First-principles data

| formula | space group | case | expt. | theory | remark | result |
|---|---|---|---|---|---|---|
| Hf3Co2Si3 | #63 | titanium incorporated on the hafnium sublattice (15-fold site), dopant: Ti, 16.7% | - | rev-vdW-DF2 | - | density of states within about 0.4 eV of the Fermi energy 0.748 states/eV per atom |
| Mo2SSeTe2 | P3m1 | neutral Te vacancy (site 2 of 2), 24-atom cell, from the pure elements | - | rev-vdW-DF2 | - | energy of formation 2.34 eV |
| vacancy-ordered double perovskite Rb2WCl6 | Fm-3m | neutral W interstitial, 36-atom cell | - | vdW-DF-cx | doubtful: the average over energy may be far from the value at the Fermi level itself, and can even change the other way | density of states within about 0.4 eV of the Fermi energy 0.717 states/eV per atom |
| ordered In0.75Ga0.25P | #215 | - | In0.75Ga0.25P (P63mc): band gap = 1.6 eV (nanostructure, 10 K, photoluminescence assigned to band-to-band emission) | GW (G0W0 from PBE) | - | theoretical energy band gap 1.38 eV |
| Sc2BiSbSe4Te2 | Cm | sheet, 1 layer | - | PBE+D3(BJ) | doubtful | electron effective mass 0.63 m_e |
| ordered AlP0.5As0.5 | #164 | germanium incorporated on the aluminum sublattice (site 2 of 5), substitution level 1/24 | - | DFT-PBE | - | cell parameter a 3.697 Å; c-axis lattice parameter 23.65 Å; mean dopant-site bond length (CN = 8) 2.687 Å; relative change in mean atomic volume 0.626 % |
| Ti2CN | #166 | neutral vacant nitrogen site, 28 atoms/cell | - | DFT-r2SCAN | - | density of states within about 0.4 eV of the Fermi energy 0.291 states/eV per atom |
| MgZn3S3Te | P3m1 | Sb substituting for Te, 1 in 4 | - | DFT (LDA) | doubtful: the moment doesn't fit the electron count, so bands are partly filled on this k-mesh | total magnetization of the cell 0.546 μ_B; maximum local spin moment 0.212 μ_B |
| CdAs | #61 | - | a = 5.993, b = 7.819, c = 8.011 Å (powder, X-ray diffraction, on the paper's own axes), density = 6.63 g/cm³ (orthorhombic) | DFT-PBEsol | - | cell parameter a 5.949 Å; unit-cell parameter b 7.796 Å; c-axis lattice parameter 8.005 Å; crystal density 6.703 g/cm^3; average nearest-neighbor distance ⟨dNN⟩ 2.541 Å; closest atom–atom distance 2.457 Å |
| BAl2As2Sb | #44 | - | - | DFT-PBEsol | - | formation enthalpy -0.10 eV per atom |
| (11-20)-oriented Ti2InC MAX phase surface | - | 7.8 Å thin film | - | DFT-PBE | - | density of states within about 0.2 eV of the Fermi energy 0.837 states/eV per atom |
| Si8Ge7S | #8 | middle impurity pair | - | DFT-PBE | doubtful: it includes the strain energy of another functional's geometry | defect pairing energy (negative when pairing is favourable) 0.117 eV |
| copper monoxide (CuO) | #131 | neutral lithium at an interstitial site, 32-atom simulation cell, Cu-rich chemical potentials | - | vdW-DF-C09 | doubtful: it includes the strain energy of another functional's geometry | energy of formation -0.72 eV |
| PtNiSi2 | Pmc21 | (010) surface, 5.8 Å film | - | DFT-PBEsol | - | vacuum work function 4.82 eV |
| In2NAs | R3m | - | - | DFT-PBEsol | - | cell parameter a 3.856 Å; c-axis lattice parameter 19.80 Å; crystal density 6.226 g/cm^3; average nearest-neighbor distance ⟨dNN⟩ 2.289 Å; N–neighbour distance averaged over the 4 closest atoms 2.260 Å |
| TiNiSi | #129 | - | - | DFT-PBE | - | formation enthalpy -0.77 eV per atom |
| lithium gallium diselenide (LiGaSe2) | #160 | (11-20) facet, 16.2 Å thin film | - | DFT-PBE | - | average nearest-neighbor distance ⟨dNN⟩ 2.396 Å; slab thickness between the outermost nuclei 15.43 Å; closest atom–atom distance 2.285 Å |
| BaMg2Tl | Fm-3m | Hg substituting for Tl, 1 in 8 | - | DFT-PBE | doubtful: it includes the strain energy of another functional's geometry | ΔE_sub -0.59 eV |
| NbWAl6 | #123 | neutral niobium-on-aluminum antisite (next to 8 Al, 2 Nb and 2 W), 32-atom cell, chemical potentials of the pure elements | - | DFT-PBEsol | - | energy of formation 1.09 eV |
| Sc3In2N5 | C2/m | - | - | SevenNet-l3i5 (machine-learned potential) | - | formation enthalpy -1.03 eV per atom |
| (001)-oriented NaCl-type yttrium monoantimonide surface | - | 18.6 Å thin film | - | DFT-r2SCAN | doubtful: it includes the strain energy of another functional's geometry | surface energy 0.59 J/m2 |
| Cu3Sn | #194 | cadmium incorporated on the tin sublattice, substitution level 1/6 | - | DFT-r2SCAN | - | cell parameter a 5.494 Å; c-axis lattice parameter 4.285 Å; mean dopant-site bond length (CN = 12) 2.738 Å; relative change in mean atomic volume -0.526 % |
| indium monobismuthide (InBi) | - | (100)-cut slab, thickness t ≈ 10 Å | - | DFT-PBEsol | - | theoretical energy band gap 0.00 eV |
| (110)-oriented CuAu-type NaBi surface | - | 19.2 Å thin film | - | DFT-r2SCAN | - | average nearest-neighbor distance ⟨dNN⟩ 3.284 Å; slab thickness between the outermost nuclei 17.30 Å; closest atom–atom distance 3.177 Å |